Computed values

We ran r²SCAN on a thin film exposing the (001) face of PbS (ca. 15 Å thick, outermost lead exchanged for zinc) and found that its electron work function is 5.3 eV. We ran MACE-MPA-0+D3(BJ) (machine-learned potential) on a neutral In vacancy in InGa3Se4 in P3m1 (32-atom cell, from the pure elements) and found that its ΔEf is 2.8 eV. When BiBr3 in C2/m is calculated with rev-vdW-DF2, the volume per atom is 36 A^3/atom. In the lab, it shows a volume of 36.37 Å³/atom (diffraction). We ran GGA-PBEsol on Ta2CoO6 in C2/m, #12 and found that its magnetic moment per atom is 0.3 μB per atom. We ran rev-vdW-DF2 on In3AlO6 in R3, #146 and found that its calculated largest eigenvalue gap in the neighborhood of the Fermi level is 1.486 eV and its calculated electronic gap between occupied and empty levels is 1.486 eV. When a Nb2AsP(0 1 0) slab in Imm2, #44 (6.8 Å thick film) is calculated with GGA-PBE (remark: doubtful: it includes the strain energy of another functional's geometry), the surface energy per unit area is 2.4 J m-2. When AlSc2N3 in C2/m, #12 is calculated with GGA-PBE, the calculated E_gap is 0.5 eV. When an AlYN2(11-20) slab in P3m1, #156 (8.6 Å thick film) is calculated with GGA-PBE, the ionization energy is 3.8 eV.